First-principles data

## BeThO3 (space group Pm-3m, No. 221)
DFT-HSE06 results
computed least direct gap: 4.04 eV
density: 10.08 g/cm³
energy above competing phases: 406 meV/atom

## ScZr2Se4 (space group Cmmm, No. 65)
DFT-r2SCAN results
width of the hyperbolic range of photon energy: 0.00 eV
chroma C*: 13
lightness L*: 52
redness a*: 13
yellowness b*: -2
least plasma energy over polarisations: 4.51 eV

## KNaSb2S4 (space group P2/c)
r2SCAN+rVV10 results
magnetic moment: 0.00 μB per atom

## Tl2BaF4 (space group I4/mmm, No. 139)
DFT-r2SCAN results
static dielectric constant: 11.7

## LiNi4In (space group F-43m)
a learned potential, at 300 K with vibrations, on a structure that the potential relaxed and DFT didn't results
volume at 300 K with vibrations by a learned potential: 12.97 Å³ per atom

## antimony selenoiodide (space group Pnma, No. 62)
r2SCAN+rVV10 results
remark: without LO-TO splitting
highest zone-center phonon: 226 cm⁻¹
expt.: SbSeI (Pnma): highest zone-centre phonon 206 cm⁻¹ (film, Raman scattering)

## CuHgSI (space group Pmc21)
r2SCAN+D4 results
density: 6.82 g/cm³
energy above competing phases: 43 meV/atom
expt.: CuHgSI (orthorhombic, low-temperature): density 6.71 g/cm³

## beta-lithium aluminide (space group Fd-3m, No. 227)
DFT-r2SCAN results
density: 1.77 g/cm³
energy above competing phases: -16 meV/atom
cohesive energy: 2.78 eV/atom
states at Fermi level: 0.16 per eV per atom
expt.: density 1.725 g/cm³ (δ, cubic)

## K2Zr2CBi2 (space group I4/mmm, No. 139)
HSE06 with spin-orbit coupling results
band gap by HSE06 with spin-orbit coupling: 0.00 eV
topological band gap by HSE06: 0.00 eV

## ScIn2Sn2 (space group Cmmm), wavelength: 300, thickness: 10
DFT-PBE results
chroma C*: 3
share of sunlight that a flat surface absorbs: 23 %
transmittance of daylight through a film 10 nm thick: 16 %
width of the hyperbolic range of photon energy: 0.00 eV
contrast of the reflectance between polarisations at 300 nm: 5 points

## Ca2ZnH6 (space group Fm-3m)
DFT (LDA) results
magnetic moment: 0.00 μB per atom

## YbHCl (space group P4/nmm, No. 129)
DFT-r2SCAN results
computed least direct gap: 0.56 eV

## Mg2PBr (space group R-3m, No. 166)
r2SCAN+rVV10 results
volume: 21.3 Å³ per atom

## PbInI3 (space group R-3)
BEEF-vdW results
volume: 49.8 Å³ per atom

## LiGaO2 (space group Pmc21)
DFT-HSE06 results
volume: 10.7 Å³ per atom
expt.: LiGaO2 (Pna21): volume 10.75 Å³/atom (diffraction)

## alpha-GeTe (space group R3m)
an independent-particle absorption spectrum (r2SCAN, shifted to HSE06's gap) results
electronic permittivity by independent particles: 33.98
spread of the onset of absorption between polarisations: 0.15 eV
computed height of the onset of absorption above the band gap: 0.20 eV
expt.: electronic permittivity 36 (295 K)

## double perovskite Cs2AgInF6 (space group Fm-3m, No. 225)
r2SCAN+rVV10 results
formation energy: -2.68 eV per atom

## TlAgHfTe3 (space group Cmc21, No. 36)
DFT-r2SCAN results
volume: 30.3 Å³ per atom

## InSnTeI (space group Pmn21)
vdW-DF3-opt2 results
formation energy: -0.38 eV per atom

## LaBiSb2O8 (space group C2)
DFT-r2SCAN results
hydrostatic piezoelectric coefficient: 4.9 pC/N
least principal strain coefficient in a field along the polar axis: -1.8 pC/N
largest piezoelectric shear coefficient: 30.4 pC/N
largest coupling of a shear thickness vibration: 15.9 %

## KZn(SO4)Cl (space group P-1)
DFT-r2SCAN results
highest vibration at Γ, without the longitudinal shift: 1241 cm⁻¹
frequency of the strongest infrared line: 1053 cm⁻¹
share of the strongest infrared line in the strength of all: 29 %
strength of the strongest infrared line: 945 km/mol per formula unit
strength per volume of all the infrared lines: 20.35 km/mol per Å³

## SrCdSn2O6 (space group R3, No. 146)
DFT-HSE06 results
volume: 13.8 Å³ per atom

## FLiBe (space group Fddd, No. 70)
r2SCAN+rVV10 results
computed band gap: 8.98 eV

## Sr3(BO3)2 (space group R-3c)
r2SCAN+rVV10 results
electron effective mass: 0.48 electron masses